Calculated properties

With DFT-PBE, we obtain for LiBS₂ (R3m) (at 8 GPa) a change in volume of -10.15 %.

Calculations on La4HfTi3O14 (R-3m) (-3.6% biaxial strain in the (0001) plane) with DFT-PBE (remark: doubtful) yield a mean electron mass of 1.25 m_e.

With SevenNet-0 (machine-learned potential), we obtain for Lu2S3 (R-3c) a volume of 24 Å³/atom.

With HSE06@PBE, we obtain for MgZnSSe (P3m1) (at 3 GPa) a calculated band gap of 3.1 eV.

Calculations on Ge3Si3N8 (Pm) (+0.75% biaxial strain in the (001) plane) with SCAN yield a hole mass (harmonic mean over directions) of 1.215 m_e.

With MACE-MPA-0 (machine-learned potential), we obtain for HfZrN2 (P4/mmm) (+1.6% biaxial strain in the (001) plane) an energy relative to the unstrained cell of 9.791 meV/atom and a mean in-plane stress, positive in tension of 7.893 GPa.

Calculations on Ag (C2/m) with DFT-PBE yield a density of states within about 0.2 eV of the Fermi level of 0.273 states/eV per atom and a mean Fermi velocity of 13.93 10⁵ m/s.

With PET-OMat-S+D3(BJ) (machine-learned potential), we obtain for Mg₃SSe₂ (P6̄m2) a volume of 19 Å³/atom.

With PET-OMat-S+D3(BJ) (machine-learned potential), we obtain for ZrTiCo₂Sb₂ (P4̄m2) a volume of 17 Å³/atom.

With rigid-ion Morse (force field), we obtain for ZrTiO4 (Pnc2) a volume of 12 Å³/atom.

Calculations on KLiO₈I₂ (R3̄m) with DFT-PBE yield a mean electron mass of 0.58 m_e.

With DFT-r2SCAN, we obtain for Cu2MnHfF8 (I-4) a largest spin moment on one atom of 4.650 μB.

With PET-MAD-S 1.6 (machine-learned potential), we obtain for PbSiP₂ (P3m1) (remark: doubtful: it includes the strain energy of another functional's geometry) an energy of formation of 0.0 eV/atom.

Calculations on K2BiNbS6 (P4/m) (at 6 GPa) with DFT-PBEsol (remark: doubtful) yield a density of states within about 0.2 eV of the Fermi level of 0.125 states/eV per atom.

Calculations on Ni₂InBi (P4mm) with DFT-PBEsol yield an energy of formation of 0.1 eV/atom.

Calculations on SiGe5N8 (Pm) with DFT (LDA) yield a hole mass (harmonic mean over directions) of 1.327 m_e.

With PET-OMat-S (machine-learned potential), we obtain for Cu3Au-type HfIr₃ a lowest optical phonon at the zone centre (negative if imaginary) of 123.5 cm⁻¹.

With DFT-PBEsol, we obtain for GaB₃As₂Sb₂ (P3m1) (-0.8% uniaxial strain along [0001]) a volume of 18 Å³/atom.

Calculations on an ultrathin sheet of PbCl₂ with WC yield an electron affinity of 4.3 eV.

With DFT-PBE, we obtain for SnGeSb₄Te₈ (Cm) (-2% uniaxial strain along [001]) a volume of 34 Å³/atom.

With r2SCAN+rVV10, we obtain for CdHgSe₂ (P3m1) (remark: doubtful: the gap is so narrow that the bands may be crossed or inverted) a calculated smallest direct gap of 0.077 eV.

With DFT-PBEsol, we obtain for ScInAl₂N₄ (P3m1) a lowest optical phonon at the zone centre (negative if imaginary) of 74.71 cm⁻¹, a mean electronic relative permittivity of 5.966 and a long-wavelength refractive index (mean over directions) of 2.443.

Calculations on TaNbSe₅ (Cm) (-3% uniaxial strain along [001]) with DFT-PBE yield a longest distance from Ta to its first shell of neighbours of 2.591 Å and a mean transverse strain of 0.073 %.

Calculations on HfSi₂ (Fddd) (on the lattice of VSi2) with DFT-PBE (remark: without LO-TO splitting) yield a top optical phonon of 509 cm-1.

With DFT-PBE, we obtain for Ga₂AlNBi₂ (I4̄m2) a density of 6.733 g/cm³, a mean distance to the nearest neighbour of 2.433 Å, a lattice constant a of 3.936 Å, a lattice constant c of 19.05 Å and a mean distance from the Bi site to its 4 nearest neighbours of 2.770 Å.

Calculations on FeCo2Ni (P-6m2) with PET-OMat-S (machine-learned potential) yield a shear modulus (Hill average) of 80.07 GPa, a Young's modulus (Hill average) of 203.9 GPa, an elastic constant C11 of 301.5 GPa, an elastic constant C12 of 145.4 GPa, an elastic constant C13 of 61.67 GPa and an elastic constant C33 of 239.1 GPa.

Calculations on CuCo₂AlO₄ (C2/m) (+1.5% biaxial strain in the (001) plane) with DFT-PBE yield a calculated band gap of 0.0 eV.

Calculations on W₃MoS₈ (Imm2) (+1.5% shear strain between [100] and [010]) with PBE+D3(BJ) yield a hole mass (harmonic mean over directions) of 0.658 m_e, an energy relative to the unstrained cell of 0.266 meV/atom and a shear stress of 0.326 GPa.

Calculations on NbW₃ (P4/mmm) (+3% shear strain between [100] and [001]) with PET-OMAD-S (machine-learned potential) yield an energy relative to the unstrained cell of 4.366 meV/atom and a shear stress of 2.909 GPa.

Calculations on a sheet of Sb2PCl2I with DFT-r2SCAN yield a calculated band gap of 1.2 eV.

With GFN1-xTB (tight binding), we obtain for hcp Pd (P6₃/mmc) a volume of 16 Å³/atom. Experiment gives Pd (Fm-3m) a volume of 14.75 Å³/atom (diffraction).

With PBE+D3(BJ), we obtain for LuNbP2I2 (Pm) (+3% biaxial strain in the (100) plane) a longest distance from I to its first shell of neighbours of 3.139 Å and a strain normal to the (100) plane of -1.315 %.